{"formula": "KBiHf2O6", "sg": "Amm2, No. 38", "case": "at 5 GPa", "xc": "HSEsol", "calculated energy band gap [eV]": 5.02}
{"formula": "GaSb", "sg": "R-3m, No. 166", "xc": "LAK", "remark": "doubtful: the gap is so narrow that the bands may be crossed or inverted", "calculated energy band gap [eV]": 0.07, "measured": "GaSb (F-43m): band gap = 0.73 eV (298 K)"}
{"formula": "MgTiO3", "sg": "P4mm, No. 99", "xc": "mBJ", "calculated energy band gap [eV]": 4.24, "measured": "MgTiO3 (geikielite, R-3): band gap = 3.7 eV"}
{"formula": "SnZnO2", "sg": "P-4m2, No. 115", "xc": "DFT-PBEsol", "calculated energy band gap [eV]": 0.00}
{"formula": "Sn2CTe6", "sg": "C222, No. 21", "xc": "DFT-HSE06", "remark": "doubtful: the step to a band edge, which was taken from another method's bands, may not hold here", "calculated energy band gap [eV]": 0.00}
{"formula": "CoNi3O4", "sg": "Cmmm, No. 65", "case": "+3% [001] uniaxial strain", "xc": "r2SCAN+rVV10", "calculated energy band gap [eV]": 0.52}
{"formula": "PbCdS2", "sg": "Pmn2_1, No. 31", "case": "keeping the PbCdSe2 lattice", "xc": "DFT-PBE", "calculated energy band gap [eV]": 1.18}
{"formula": "Al3Ni", "sg": "Pm-3m", "xc": "DFT (LDA)", "calculated energy band gap [eV]": 0.00, "measured": "Al3Ni (Pnma): band gap = 0 eV (metallic, no gap)"}
{"formula": "SnSeTe", "sg": "P-3m1, No. 164", "xc": "HSE03", "calculated energy band gap [eV]": 0.00}
{"formula": "skutterudite IrSb3", "case": "+1.6% [111] uniaxial strain", "xc": "vdW-DF-cx", "remark": "doubtful: the gap is so narrow that the bands may be crossed or inverted", "calculated energy band gap [eV]": 0.10}
{"formula": "InGaAlP3", "sg": "P3m1, No. 156", "case": "-2% (0001) biaxial strain", "xc": "LAK", "calculated energy band gap [eV]": 1.87}
{"formula": "Cs4HfSnI12", "sg": "R-3m, No. 166", "xc": "DFT-PBEsol", "calculated energy band gap [eV]": 0.57}
{"formula": "Sr2ZnBi2", "sg": "Ibam, No. 72", "case": "keeping the Ba2ZnBi2 lattice", "xc": "RPBE", "calculated energy band gap [eV]": 0.00}
{"formula": "BaSrCa2Ti4O12", "sg": "I4/mmm, No. 139", "case": "+3% (001) biaxial strain", "xc": "optB86b-vdW", "calculated energy band gap [eV]": 1.66}
{"formula": "normal spinel Mg2SnO4", "xc": "DFT-HSE06", "calculated energy band gap [eV]": 3.53}
{"formula": "wurtzite GaN", "sg": "P6_3mc, No. 186", "xc": "PBE0", "calculated energy band gap [eV]": 3.65, "measured": "band gap = 3.39 eV (2H, 300 K)"}
{"formula": "RbLuF4", "sg": "R-3m", "xc": "PBE0@PBE", "calculated energy band gap [eV]": 10.09}
{"formula": "TaVSn2S6TeSe", "sg": "P3m1, No. 156", "case": "+2.4% biaxial strain in (0001), no Poisson relaxation", "xc": "HSEsol", "calculated energy band gap [eV]": 0.00}
{"formula": "pyrite-type PtP2", "xc": "DFT-HSE06", "calculated energy band gap [eV]": 1.80}
{"formula": "YNbO4", "sg": "Cmmm, No. 65", "case": "at 7.5 GPa", "xc": "GW (G0W0@PBE)", "calculated energy band gap [eV]": 3.65, "measured": "YNbO4 (monoclinic fergusonite, C2/c) at ambient pressure: band gap = 4.55 eV (powder, UV-vis diffuse reflectance)"}
{"formula": "InGa2AlO6", "sg": "R3, No. 146", "case": "R3 ordering, 100% unlike pairs", "xc": "PBE0@PBE", "calculated energy band gap [eV]": 5.04}
{"formula": "ScGaAl2As4", "sg": "I4/mmm, No. 139", "xc": "LAK", "calculated energy band gap [eV]": 0.00}
{"formula": "ZrTaCu2", "sg": "P4mm", "case": "at 4 GPa", "xc": "DFT-PBEsol", "calculated energy band gap [eV]": 0.00}
{"formula": "wurtzite ZnS", "case": "initialized in the wurtzite phase", "xc": "rSCAN", "calculated energy band gap [eV]": 2.71, "measured": "band gap = 3.91 eV (2H, 2 K, gap at Gamma)"}
{"formula": "K2HgBiF6", "sg": "Fm-3m, No. 225", "xc": "revTPSS", "calculated energy band gap [eV]": 0.00}
{"formula": "Pt2TlS3", "sg": "P-3m1", "xc": "DFT-PBE", "calculated energy band gap [eV]": 1.02}
{"formula": "tetragonal ZnF2", "case": "-0.8% [100] uniaxial strain", "xc": "optB88-vdW", "calculated energy band gap [eV]": 3.57, "measured": "unstrained ZnF2 (P42/mnm): band gap = 7.0 eV"}
{"formula": "ZnCl2", "sg": "R-3m", "xc": "GW (G0W0@PBE)", "calculated energy band gap [eV]": 6.26}
{"formula": "TaNbC2", "sg": "Cm", "case": "-1.5% uniaxial strain along [100]", "xc": "DFT-PBE", "calculated energy band gap [eV]": 0.00}
{"formula": "In2GaAlO6", "sg": "Cm, No. 8", "case": "under +6.75% shear between [001] and [010]", "xc": "HSE06@PBE", "calculated energy band gap [eV]": 3.36}
{"formula": "ordered Ge0.25Si0.75", "sg": "P3m1, No. 156", "xc": "DFT-PBEsol", "calculated energy band gap [eV]": 0.28}
{"formula": "ordered Ga0.5Al0.5N", "sg": "P4/mmm, No. 123", "case": "+1.6% biaxial strain in (001), no Poisson relaxation", "xc": "DFT-PBEsol", "calculated energy band gap [eV]": 0.86}